Computed values

With PBE+D3(BJ), we obtain for the point defect $\mathrm{Sb_{Sn}}$ (site 2 of 2) in S3 Se3 Sn2 Ti1 (P3m1) (1 out of 8) an a-axis lattice constant of 3.666 angstrom, a cell length c of 17.60 angstrom, an average distance from the dopant site to its 6 nearest neighbors of 2.674 angstrom and a per-atom volume change ΔV/V$_0$ of 0.057 %.
Calculations on N substituting for O (site 4 of 4) in MgCuO2 (P21/m) (12.5% N) with r2SCAN meta-GGA yield an a-axis lattice constant of 7.493 angstrom, a lattice parameter b of 2.872 angstrom, a cell length c of 7.485 angstrom, an average distance from the dopant site to its 6 nearest neighbors of 2.125 angstrom and a per-atom volume change ΔV/V$_0$ of 1.021 %.
With DFT (PBEsol), we obtain for Al2 Ga1 N1 P2 (P3m1) an a-axis lattice constant of 3.641 angstrom, a cell length c of 8.959 angstrom, a D$_{calc}$ of 3.224 g/cc, an average nearest-neighbor distance of 2.137 angstrom and a closest atom–atom distance of 1.884 angstrom.
Calculations on Si substituting for P (site 1 of 2) in NbP (Imm2) (under +0.75% of biaxial strain in the (100) plane, 1 in 18) with DFT (PBEsol) yield an a-axis lattice constant of 3.302 angstrom, a lattice parameter b of 3.344 angstrom, a cell length c of 11.37 angstrom, an average distance from the dopant site to its 6 nearest neighbors of 2.564 angstrom and a per-atom volume change ΔV/V$_0$ of 0.059 %.
With DFT (PBEsol), we obtain for the point defect $\mathrm{C_{N}}$ (next to 6 Zr) in hafnium zirconium nitride HfZr$_2$N$_3$ (P-3m1) (dopant: C, 8.33%) an a-axis lattice constant of 3.215 angstrom, a cell length c of 7.868 angstrom, an average distance from the dopant site to its 6 nearest neighbors of 2.259 angstrom and a per-atom volume change ΔV/V$_0$ of 0.741 %.
Calculations on ScV4N5 (P4/mmm) with DFT (PBEsol) yield an a-axis lattice constant of 7.031 angstrom and a cell length c of 3.033 angstrom.
Calculations on the scandium indium nitride ScIn$_2$N$_3$ (Cc) with DFT (PBE) yield an a-axis lattice constant of 10.68 angstrom, a lattice parameter b of 6.173 angstrom, a cell length c of 6.711 angstrom, a D$_{calc}$ of 5.627 g/cc, an average nearest-neighbor distance of 2.135 angstrom and a lattice angle β of the conventional cell of 122.4 °.
With DFT (PBEsol), we obtain for the point defect $\mathrm{Se_{Te}}$ in zinc-blende mercury telluride (1 out of 16) an a-axis lattice constant of 6.494 angstrom, an average distance from the dopant site to its 4 nearest neighbors of 2.694 angstrom and a per-atom volume change ΔV/V$_0$ of -1.105 %.
With DFT (PBE), we obtain for the point defect $\mathrm{Si_{As}}$ in strontium zinc arsenide SrZn$_2$As$_2$ (P-3m1) (1 out of 12) an a-axis lattice constant of 4.251 angstrom, a cell length c of 7.321 angstrom, an average distance from the dopant site to its 4 nearest neighbors of 2.479 angstrom and a per-atom volume change ΔV/V$_0$ of -0.300 %.
With r2SCAN meta-GGA, we obtain for chalcostibite copper antimony disulfide an a-axis lattice constant of 6.082 angstrom, a lattice parameter b of 3.793 angstrom and a cell length c of 14.56 angstrom. Experimentally, CuSbS2 (Pnma) has a = 6.021, b = 3.802, c = 14.501 Å (orthorhombic chalcostibite, powder XRD, on the paper's own axes).
With DFT (PBE), we obtain for Li substituting for Mg in MgZnO2 (R3m) (under +0.8% of biaxial strain in the (0001) plane ({111} on the underlying cubic axes), 14.3% Li) an a-axis lattice constant of 3.297 angstrom, a cell length c of 15.78 angstrom, an average distance from the dopant site to its 4 nearest neighbors of 2.032 angstrom and a per-atom volume change ΔV/V$_0$ of -0.271 %.
With DFT (PBE), we obtain for the point defect $\mathrm{Pb_{Na}}$ (11-fold site) in hexagonal sodium antimonide (1 out of 18) an a-axis lattice constant of 5.385 angstrom, a cell length c of 9.555 angstrom, an average distance from the dopant site to its 11 nearest neighbors of 3.469 angstrom and a per-atom volume change ΔV/V$_0$ of 1.027 %.
Calculations on N2 O1 Ti2 (Cc) with DFT (PBE) yield an a-axis lattice constant of 8.775 angstrom, a lattice parameter b of 5.164 angstrom, a cell length c of 5.562 angstrom, a D$_{calc}$ of 4.363 g/cc, an average nearest-neighbor distance of 1.886 angstrom and a lattice angle β of the conventional cell of 122.4 °.
With DFT (PBEsol), we obtain for the point defect $\mathrm{N_{O}}$ (next to 1 Ti) in barium zirconium titanium oxide Ba$_2$ZrTiO$_6$ (P4mm) (1 out of 24) an a-axis lattice constant of 5.740 angstrom, a cell length c of 4.161 angstrom, an average distance from the dopant site to its nearest neighbor of 1.902 angstrom and a per-atom volume change ΔV/V$_0$ of 0.172 %.
With DFT (PBEsol), we obtain for the point defect $\mathrm{S_{P}}$ (site 1 of 2) in ordered AlP$_{0.8}$As$_{0.2}$ (I-4m2) (1 out of 12) an a-axis lattice constant of 3.892 angstrom, a cell length c of 27.55 angstrom, an average distance from the dopant site to its 4 nearest neighbors of 2.430 angstrom and a per-atom volume change ΔV/V$_0$ of -0.604 %.
With r2SCAN meta-GGA, we obtain for the point defect $\mathrm{Sn_{As}}$ (next to 4 In) in ordered In$_{0.8}$Ga$_{0.2}$As (Imm2) (dopant: Sn, 20%) an a-axis lattice constant of 4.166 angstrom, a lattice parameter b of 21.86 angstrom, a cell length c of 6.242 angstrom, an average distance from the dopant site to its 4 nearest neighbors of 2.842 angstrom and a per-atom volume change ΔV/V$_0$ of 4.163 %.